crystal  symmetry  system  functional  result  experiment
WS2  P-6m2, #187  at a pressure of 0.5 GPa  DSH  theoretical smallest direct gap 2.440 eV  WS2 (P63/mmc) at ambient pressure: smallest direct gap = 1.97 eV (spectroscopic ellipsometry)
Ti2Te  P6_3/mmc, #194  -  mBEEF  theoretical band gap 0.00 eV  -
NiTi2HfSi4  Pm, #6  -  WC  density of states within about 0.2 eV of the Fermi level 0.548 states/eV per atom  -
UPt2Si2  I4/mmm  -  DFT (LDA)  volume 16.2 Å³/atom  UPt2Si2 (P4/nmm): volume = 17.07 Å³/atom (diffraction)